Simulation summary

compound & space group & system & theory & remark & result & experiment \\
\hline
Ti2CrPt & Fm-3m & - & r2SCAN & - & formation energy from the elements -0.5 eV/atom & - \\
Zn6MnV & No. 123 & -0.8% (001) biaxial strain & MACE-MPA-0 (machine-learned potential) & - & cell volume per atom 14 Å³ per atom & - \\
HgCdSeTe & R3m & - & PBE & - & formation energy from the elements -0.4 eV/atom & - \\
AlIn2Cu3O6 & No. 12 & +3% (010) biaxial strain & PBEsol & doubtful & directional harmonic mean hole mass ⟨1/mh*⟩⁻¹ 1.305 m0; strain-induced change in total energy 21.40 meV atom⁻¹ & - \\
AlCoFe2 & No. 123 & - & PBEsol & - & cell volume per atom 11 Å³ per atom & - \\
MoTiS4 & P-4m2 & - & r2SCAN & - & net magnetic moment μ 0.3 μB per atom & - \\
TiSiO4 & F-43m & -1.5% biaxial strain in the (001) plane & PBE & - & lowest optical-branch frequency at the BZ center (negative for an imaginary mode) -57.89 cm^-1; average high-frequency dielectric constant 2.597; zero-frequency electronic refractive index (directional average) 1.611; ne − no 0.023 & - \\
ordered Si0.5Ge0.25Sn0.25 & No. 156 & -4.5% biaxial strain parallel to (0001), zero out-of-plane strain & r2SCAN & - & density of states within about 0.2 eV of the Fermi energy 0.229 states/eV per atom; strain-induced change in total energy 50.48 meV atom⁻¹; mean in-plane stress σ∥ (positive = tensile) -8.439 GPa & - \\
ordered Mg0.8Cd0.2O & No. 166 & - & r2SCAN & - & theoretical minimum direct band gap 2.934 eV & - \\
Nb2S5 & Pmmn & at 4 GPa & PBE & - & density of states within about 0.4 eV of the Fermi energy 0.311 states/eV per atom & - \\
Bi3LaO8 & No. 8 & - & WC & doubtful: it includes the strain energy of another functional's geometry & formation energy from the elements -1.5 eV/atom & - \\
WS2 & P63/mmc & +1.5% uniaxial strain along [1-100], other dimensions held & GLLB-SC & - & directional harmonic mean hole mass ⟨1/mh*⟩⁻¹ 0.632 m0 & WS2 (single layer, P63/mmc): hole mass = 0.4 m_e (monolayer, film, 110 K, ARPES) \\